| Crystal | Symmetry | System | Method | Remark | Theoretical smallest direct gap [eV] | expt. |
|---|---|---|---|---|---|---|
| Ba₂CN₂I₂ (010) surface | C2/m | 11.9 Å film | HSE06 | doubtful: the cells may differ in a second way, such as a distortion that only some of them made, so their differences needn't come from the stated change | 4.181 | - |
| CaRb₂Br₄ (010) surface | C2/m | 10.8 Å film | HISS | - | 5.304 | - |
| Zn₂OS (110) surface | I4̄2d | 7.0 Å film | HSE12 | - | 3.383 | - |
| Mg₂CaS₃ | P3̄m1 | - | PBEsol | - | 3.355 | - |
| In₄ScN₅ (100) surface | I4/m | 7.3 Å film | HSE06 | doubtful: the cells may differ in a second way, such as a distortion that only some of them made, so their differences needn't come from the stated change | 1.153 | - |
| Al₂Ga₃P₄Sb (112̄0) surface | R3m | 7.9 Å film | HISS | - | 2.087 | - |
| K₆O₂Se (112̄0) surface | P3̄1m | 3.4 Å film | r2SCAN+D3(BJ)-ATM | - | 1.264 | - |
| YLuO₄ (010) surface | Cm | 7.3 Å film | r2SCAN | - | 3.209 | - |
| Bi₂CaO₄ (001) surface | C2/m | 6.1 Å film | GW (G₀W₀@r2SCAN) | - | 4.580 | - |
| ZnCd₄O₅ (112̄0) surface | R3m | 5.2 Å film | HSE06 | - | 2.095 | Cd0.8Zn0.2O (alloy, Fm-3m): optical gap = 2.52 eV (film, Optical gap) |
| Ga5PAs4 | I-4m2 | - | HSE12s | - | 1.687 | GaP0.2As0.8 (alloy, F-43m): band gap = 1.67 eV (polycrystal, 1e+17 carriers per cm³, 300 K, direct, electroreflectance) |
| Ga₅P₄Sb (010) surface | Cm | 3.9 Å film | r2SCAN | - | 2.117 | - |
| CaLi₂I₄ (110) surface | C2/m | 17.3 Å film | TASK | - | 5.372 | - |
| SnAu₂SrSe₄ (010) surface | I222 | 15.8 Å film | HSE06 | - | 1.837 | - |
| ScNbO4 | C2/c | (010) surface, 5.2 Å film | HISS | doubtful: the cells may differ in a second way, such as a distortion that only some of them made, so their differences needn't come from the stated change | 6.001 | bulk ScNbO4 (monoclinic wolframite-type, P2/c): band gap = 4.8 eV (powder, UV-vis diffuse reflectance) |
| RbFr₄Br₅ | Immm | - | HISS | - | 5.458 | - |